DFT results

Formula, Symmetry, observed, Functional, Mean atomic volume [A^3/atom]
intermetallic Sc2Co3Sn2, Cm, -, r2SCAN, 16.3
bcc tantalum metal, -, volume 18.06 Å³/atom (diffraction), PBEsol, 17.7
Zr3TaPt2Ge4, Cm, -, vdW-DF3-opt2, 17.5
intermetallic Co2Pt4Ni3, C2/m, -, MACE-MPA-0 (machine-learned potential), 13.4
elemental iron, Fm-3m, Fe (Im-3m): volume 11.78 Å³/atom (diffraction), MEAM (force field), 11.8
Rb2ZrBr6, Fm-3m, -, r2SCAN+rVV10, 33.0
intermetallic MnFe2PtNi4, Amm2, -, r2SCAN, 12.0
cesium potassium palladium hydride CsKPdH2, I4mm, -, MACE-MPA-0 (machine-learned potential), 25.6
chalcopyrite silver gallium ditelluride, -, volume 29.51 Å³/atom (diffraction), PBEsol, 29.8
intermetallic V8Co, I4/mmm, -, PBEsol, 12.5
magnesium mercury telluride Mg3HgTe4, P-43m, -, WC, 34.1
Mg2AgInS4, Cm, -, PBEsol, 23.1